r2SCAN meta-GGA gives BaLa2Th2O8 (R-3m) an atomic volume of 16.4 Å³/atom.
r2SCAN meta-GGA gives YCmH3 (Fd-3m) an atomic volume of 14.5 Å³/atom.
r2SCAN meta-GGA predicts that the radium gadolinium bismuth oxide Ra<sub>2</sub>GdBiO<sub>6</sub> (P4/mmm) (remark: the crystal is unstable) has a reaction energy for O<sub>2</sub> evolution of 2.48 eV per molecule.
DFT (PBE) predicts that the lanthanum magnesium antimonide LaMgSb (I4/mmm) has a density of 5.57 g/cm3, a decomposition energy ΔE<sub>d</sub> (compound minus competing phases) of 23 meV per atom, an atomisation energy per atom of 3.64 eV per atom and a DOS at E<sub>F</sub> of 0.43 per eV per atom.
HSE06 hybrid DFT gives the francium strontium bismuth arsenide Fr<sub>2</sub>Sr<sub>2</sub>BiAs (P4mm) a computed band-gap energy of 1.20 eV.
Measurements on SnCaO3 (Pnma) find a band gap of 4.4 eV (powder, diffuse reflectance). HSE06 hybrid DFT predicts that perovskite SnCaO<sub>3</sub> has a computed band-gap energy of 4.19 eV.
r2SCAN meta-GGA gives KHSO<sub>4</sub> (P2<sub>1</sub>) a net spin moment of 0.00 Bohr magnetons per atom.
r2SCAN+rVV10 predicts that intermetallic VMnNi<sub>6</sub> (P4/mmm) has a highest magnetic moment on any atom of 3.68 μ_B, an absolute DOS spin polarization at E<sub>F</sub> of 50 % and an energy advantage of parallel spin alignment over the best alternative arrangement of 9 meV per magnetic atom.
r2SCAN meta-GGA predicts that SrMnFeO4 (#9) has an atomic volume of 14.4 Å³/atom.
r2SCAN meta-GGA predicts that the scandium rhenium oxide ScRe<sub>2</sub>O<sub>6</sub> (P2<sub>1</sub>/c) has a density of 8.51 g/cm3, a decomposition energy ΔE<sub>d</sub> (compound minus competing phases) of 4 meV per atom, an atomisation energy per atom of 6.30 eV per atom and a DOS at E<sub>F</sub> of 0.33 per eV per atom.
DD-r2SCANH with spin-orbit coupling gives Ag<sub>2</sub>TeSe<sub>2</sub>S (Cc) a computed band-gap energy of 1.69 eV.
a test of r2SCAN's magnetic order (no splitting calculated) gives beta-Fe<sub>2</sub>O<sub>3</sub>H<sub>3</sub>Cl a mean altermagnetic spin-splitting energy calculated with the HSE06 hybrid functional of 0.000 eV.
r2SCAN meta-GGA predicts that the cobalt manganese nitride Co<sub>3</sub>MnN<sub>4</sub> (I-42m) has a density of 6.03 g/cm3, an atomisation energy per atom of 4.62 eV per atom and a DOS at E<sub>F</sub> of 0.307 per eV per atom.
r2SCAN+rVV10 predicts that the cesium niobium chloride Cs<sub>2</sub>Nb<sub>3</sub>Cl<sub>9</sub> (C2/m) has an atomic volume of 27.7 Å³/atom.
r2SCAN+U predicts that Mn<sub>2</sub>OCl<sub>2</sub> (I-4m2) has a density of 3.12 g/cm3 and a decomposition energy ΔE<sub>d</sub> (compound minus competing phases) of 90 meV per atom.
r2SCAN+U gives the sodium silver chromium oxide Na<sub>3</sub>AgCrO<sub>5</sub> (P2<sub>1</sub>/m) an atomic volume of 15.6 Å³/atom.
r2SCANh gives rhombohedral perovskite TiHgO<sub>3</sub> (R-3c) a net spin moment of 0.00 Bohr magnetons per atom.
r2SCAN+rVV10 predicts that the cesium chromium fluoride CsCrF<sub>3</sub> (Cc) has a highest magnetic moment on any atom of 3.05 μ_B, a net magnetization of 0.00 T and an energy advantage of parallel spin alignment over the best alternative arrangement of -19 meV per magnetic atom.
r2SCAN+rVV10 predicts that K3Nb3Si2O13 (P31c) has a net spin moment of 0.00 Bohr magnetons per atom.
DFT (PBE) gives the rubidium gallium selenide Rb<sub>5</sub>GaSe<sub>4</sub> (Cmc2<sub>1</sub>) (NM calculation) a computed direct gap E<sub>g</sub>^dir of 1.70 eV.
r2SCAN meta-GGA predicts that Mn<sub>4</sub>As<sub>2</sub>S (I-4m2) has a net spin moment of 0.00 Bohr magnetons per atom.
DFT (PBE) gives the uranium ruthenium arsenide U<sub>4</sub>Ru<sub>7</sub>As<sub>6</sub> (Im-3m) a highest magnetic moment on any atom of 1.56 μ_B, a net magnetization of 0.00 T, an absolute DOS spin polarization at E<sub>F</sub> of 0.0 % and an energy advantage of parallel spin alignment over the best alternative arrangement of -14 meV per magnetic atom.
r2SCAN meta-GGA gives CaEuSi4 (I-4m2) a bulk modulus B<sub>0</sub> of 66 GPa.
Measurements on Tl2HgSnS4 (I-42m) find a density of 6.876 g/cm³ (tetragonal, calculated from X-ray cell). r2SCAN+rVV10 predicts that the thallium mercury tin sulfide Tl<sub>2</sub>HgSnS<sub>4</sub> (I-42m) has a density of 6.98 g/cm3, a decomposition energy ΔE<sub>d</sub> (compound minus competing phases) of 4 meV per atom and an atomisation energy per atom of 3.09 eV per atom.
Measurements on TiSr2O4 (I4/mmm) find a band gap of 3.25 eV (powder, photoelectrochemical photocurrent spectrum). r2SCAN+U gives Ruddlesden-Popper TiSr<sub>2</sub>O<sub>4</sub> (I4/mmm) a computed band-gap energy of 2.60 eV.
r2SCAN meta-GGA gives intermetallic VNi<sub>6</sub>Ga (P4/mmm) a net spin moment of 0.00 Bohr magnetons per atom.
DFT (PBE) predicts that the lithium silver iodide Li<sub>4</sub>AgI<sub>5</sub> (Cc) has a computed direct gap E<sub>g</sub>^dir of 3.38 eV.
r2SCAN meta-GGA gives intermetallic Ta<sub>2</sub>VRh (Fm-3m) a density of 13.74 g/cm3, an atomisation energy per atom of 6.78 eV per atom and a DOS at E<sub>F</sub> of 0.45 per eV per atom.
AFQMC on the volume (against r2SCAN) gives Ba3SrO4 (Pm-3m) a relative AFQMC correction to the equilibrium volume of -0.4 %.
r2SCAN meta-GGA predicts that intermetallic K<sub>2</sub>Pd<sub>3</sub>Pb<sub>4</sub> (R-3m) has a net spin moment of 0.00 Bohr magnetons per atom.
In the lab, MnSeO3 (Pnma) shows an ordered moment of 4.64 μB (for Mn, 2.6 K, neutron powder diffraction). r2SCAN meta-GGA gives MnSeO<sub>3</sub> (Pnma) a highest magnetic moment on any atom of 4.21 μ_B, a net magnetization of 0.00 T and an energy advantage of parallel spin alignment over the best alternative arrangement of -25.5 meV per magnetic atom.
r2SCAN meta-GGA gives the uranium osmium silicide UOs<sub>3</sub>Si<sub>2</sub> (P6/mmm) (remark: the magnetic order is undecided) a net spin moment of 0.28 Bohr magnetons per atom.